## Nb1 Pt3 (P2_1/m)
PET-MAD (a learned potential that was trained on r²SCAN), at its own relaxed structure and not DFT's results
average volume per atom: 15.7 Å³ per atom
experimental value: volume = 15.35 Å³/atom (diffraction)

## TmPt3 (Pm-3m)
optB86b-vdW results
average volume per atom: 16.7 Å³ per atom
experimental value: volume = 16.48 Å³/atom (diffraction)

## Ni2P (P-62m)
vdW-DF2 results
magnetization M: 0.00 μB per atom

## Be2SiO4 (beryllium orthosilicate) (R-3)
SCAN results
G_iso: 105 GPa
E_iso: 267 GPa
isotropic Poisson's ratio: 0.267
elastic constant C11: 336 GPa
elastic constant C12: 140 GPa
elastic constant C13: 91.3 GPa
experimental value: shear modulus = 98.9 GPa (isotropic average of measured elastic constants), C11 = 341.9 GPa, C12 = 148 GPa, C13 = 136 GPa

## titanite-type CaSi2O5
PBE+D3, Reuss's bound, as under hydrostatic pressure results
K_0: 162 GPa
experimental value: bulk modulus = 178.2 GPa (titanite A2/a, isothermal, A2/a phase stable above about 0.2 GPa, K' fixed at 4, high-pressure X-ray diffraction)

## inverse spinel magnesium ferrite (Imma)
vdW-DF3-opt2 results
average volume per atom: 10.3 Å³ per atom
experimental value: MgFe2O4 (P4122): volume = 9.98 Å³/atom (diffraction)

## Al1 C3 Ta4 (P6_3/mmc)
r²SCANh results
remark: the same as without the splitting, since it is a metal in r²SCANh
highest vibrational frequency at Γ including longitudinal-transverse optical splitting: 722 1/cm

## MnAl2O4 spinel (Fd-3m)
BLYP results
G_iso: 77.9 GPa
E_iso: 203 GPa
isotropic Poisson's ratio: 0.303
elastic constant C11: 246 GPa
elastic constant C12: 135 GPa
elastic constant C13: 135 GPa
experimental value: shear modulus = 88.7 GPa (single crystal, Brillouin scattering), C11 = 271.3 GPa (single crystal, Brillouin scattering), C12 = 164.8 GPa (single crystal, Brillouin scattering)

## tetragonal potassium azide (I4/mcm)
r²SCAN+D4 results
calculated smallest direct band-gap energy E_g,dir: 4.69 eV

## KNb3O8 (Cmcm)
rVV10 results
average volume per atom: 15.3 Å³ per atom
experimental value: volume = 14.91 Å³/atom (diffraction)

## half-Heusler LaPdBi
LAK results
G_iso: 30.1 GPa
E_iso: 77.9 GPa
isotropic Poisson's ratio: 0.293
elastic constant C11: 108 GPa
elastic constant C12: 40.3 GPa
elastic constant C13: 40.3 GPa
experimental value: Young's modulus = 83 GPa (half-Heusler, polycrystal, PEM)

## Ga1 K1 Se4 Sn1 (I222)
MS2 results
lattice parameter along the a axis: 6.473 angstrom
cell parameter along the b axis: 8.298 angstrom
c: 8.283 angstrom

## zincite (zinc(II) oxide)
r2SCAN results
remark: of the electrons alone, at long wavelengths
refractive index: 2.08
optical anisotropy Δn: 0.0160
experimental value: refractive index = 2.029 (wurtzite, 300 K, one of two principal indices), size of the birefringence = 0.016 (zincite, at 589 nm, uniaxial positive)

## beta-ferrous sulphate
HSE06 results
spin contribution to the Fe magnetic moment: 3.44 μB
experimental value: FeSO4 (orthorhombic, Cmcm): ordered moment = 4.1 μB (for Fe, 4.2 K)

## Al2 Fe3 Si4 (Cmcm)
PBE results
average volume per atom: 12.5 Å³ per atom
experimental value: volume = 12.81 Å³/atom (293 K, diffraction)

## BaMgF4 (barium magnesium tetrafluoride) (Cmc2_1)
LDA results
elastic constant C33: 103 GPa
elastic constant C44: 27.7 GPa
elastic constant C66: 34.4 GPa

## LuCo3B2 (P6/mmm)
PBE+D3 results
ΔH_f: -0.57 eV per atom

## CsCl-type LaAg (Pm-3m)
r2SCAN results
elastic constant C66: 22.0 GPa

## Ca2CuO3 (Immm)
vdW-DF3-opt2 results
G_iso: 67.9 GPa
E_iso: 172 GPa
isotropic Poisson's ratio: 0.264
elastic constant C11: 186 GPa
elastic constant C12: 36.1 GPa
elastic constant C13: 48.9 GPa

## tetradymite-type Sb2Te2Se
MS2 results
average volume per atom: 30.5 Å³ per atom
experimental value: volume = 30.32 Å³/atom (302 K, diffraction)

## calcite-type gallium orthoborate
r2SCAN results
ΔH_f: -2.33 eV per atom

## half-Heusler titanium nickel stannide
PET-OMATPES (a learned potential that was trained on r²SCAN), at its own relaxed structure and not DFT's results
average volume per atom: 17.2 Å³ per atom
experimental value: volume = 17.44 Å³/atom (diffraction)

## wurtz-kesterite Li2ZnSnSe4
HSE06 results
calculated band gap E_g: 2.61 eV
experimental value: band gap = 2.0 eV (powder, diffuse reflectance)

## Hf1 Rh3 (Pm-3m)
optB86b-vdW results
P-wave velocity: 5.46 km s⁻¹
v_T: 3.02 km s⁻¹
T_D: 403 K
experimental value: Debye temperature = 400 K (calorimetric, annealed 3 h at 1700 C)

## orthorhombic yttrium trifluoride (Pnma)
vdW-DF-cx results
lattice parameter along the a axis: 6.361 angstrom
cell parameter along the b axis: 6.858 angstrom
c: 4.379 angstrom
experimental value: a = 6.354, b = 6.854, c = 4.395 Å (diffraction, on the paper's own axes)

## Ba2 Bi1 In1 Se5 (Cmc2_1)
r²SCAN0 results
ΔH_f: -1.52 eV per atom

## pyrite-type manganese ditelluride (Pa-3)
optB88-vdW results
remark: in its own antiferromagnetic order
magnetization M: 0.00 μB per atom

## Ru2Ge3 (P-4c2)
SCAN results
calculated smallest direct band-gap energy E_g,dir: 0.42 eV
experimental value: band gap = 0.34 eV (high-temperature, thermal gap)

## Y2Fe14B (P42/mnm)
LDA results
average volume per atom: 11.5 Å³ per atom
experimental value: volume = 13.54 Å³/atom (diffraction)

## PdSe (palladium monoselenide) (P4_2/mbc)
PBE0 results
lattice parameter along the a axis: 11.630 angstrom
c: 7.069 angstrom
experimental value: a = 11.565, c = 6.998 Å

## TbN (Fm-3m)
PBEsol, at 300 K with vibrations, on the crystal relaxed again in that results
average volume per atom: 14.8 Å³ per atom
experimental value: volume = 15.01 Å³/atom (diffraction)

## MoI2 (molybdenum(II) iodide) (Cmce)
vdW-DF2 results
magnetization M: 0.00 μB per atom